First-principles data

Within r²SCAN, PbRu₂HfO₆ [P4/mmm] is found to have a theoretical band gap Eg of 0.0 eV.
Sn₃PO₄F₃ [R3] was studied in HSE06@PBE, where its theoretical band gap Eg equals 4.8 eV. When it is measured, the optical gap is 4.31 eV (at room temperature, by diffuse reflectance, on a powder).
Ga2TeSe [P-6m2] (at 3 GPa) was studied in PBE+D3(BJ), where its theoretical band gap Eg equals 0.2 eV. Experimentally, GaTe0.5Se0.5 (alloy, monoclinic, C2/m) has a band gap of 1.8 eV (nanostructure, photoluminescence).
Sr₂Zn₃As₂O₂ [I4/mmm] was studied in HSE06, where its theoretical band gap Eg equals 1.5 eV.